## CaPbTi2O6 [Pmc2_1]
r²SCAN results
bulk elastic modulus: 132 GPa

## tetragonal LaVO4 [I4_1/amd]
HSE06 results
computed direct gap E_g^dir: 4.61 eV

## AgGaTeSe [I2_12_12_1]
MPB, on r²SCAN+rVV10 with the gap of HSE06 results
minimum pitch between two waveguides at 1550 nm: 1269 nm

## PrLuO3 perovskite
BSE on r²SCAN results
linear dichroism in O K-edge XAS: 1.17 Mb
energy of the first O K-edge peak below the conduction band minimum (BSE): 0.9 eV

## AgCd2GaS4 [Pmn2_1], wavelength: 502, thickness: 500, diameter: 20, bias: 1.2, gap: HSE06, bands: semilocal
AMSET (on r²SCAN's bands) results
electron drift mobility in the photodiode: 248.7 cm2/V·s
μ_p in the photodiode: 15.7 cm2/V·s

## RhSbSe [P2_13]
HSE06 results
computed direct gap E_g^dir: 1.53 eV

## Hf3N4 [Fd-3m]
r²SCAN results
bulk elastic modulus: 230 GPa
experiment: Hf3N4 (cubic (c-Hf3N4), I-43d): bulk modulus = 227 GPa

## NdNiPt2Si [P4mm]
r²SCAN results
V/N: 17 A^3/atom

## (130)-oriented V5Cr surface [Cmmm]
r²SCAN+rVV10 results
surface energy σ: 2.8 J m-2

## Al5As3S3 [Pmm2]
r²SCAN results
bulk elastic modulus: 52 GPa

## Ca2Ge7O16 [P-4b2]
r²SCANh results
V/N: 12 A^3/atom
experiment: volume = 11.92 Å³/atom (295 K, diffraction)

## β-Si3N4, temperature: 300
PBEsol results
phonon thermal conductivity κ_ph in the best heat-conducting direction at room temperature (Boltzmann transport, PBEsol functional): 251.11 W m⁻¹ K⁻¹
average lattice thermal conductivity of the isotopically pure crystal at room temperature (BTE, PBEsol): 159.21 W m⁻¹ K⁻¹
four-phonon scattering fraction for heat-carrying phonons at room temperature (BTE, PBEsol): 2.3 %
mean free path at which the normalised cumulative κ_ph reaches 0.5 at room temperature in PBEsol BTE calculations: 195.2 nm
phonon thermal conductivity in the a direction at room temperature from the BTE with PBEsol force constants: 103.34 W m⁻¹ K⁻¹
BTE-calculated LTC parallel to the b axis at room temperature using the PBEsol functional: 103.34 W m⁻¹ K⁻¹
experiment: thermal conductivity = 69 W/(m K) (in the basal plane, 300 K)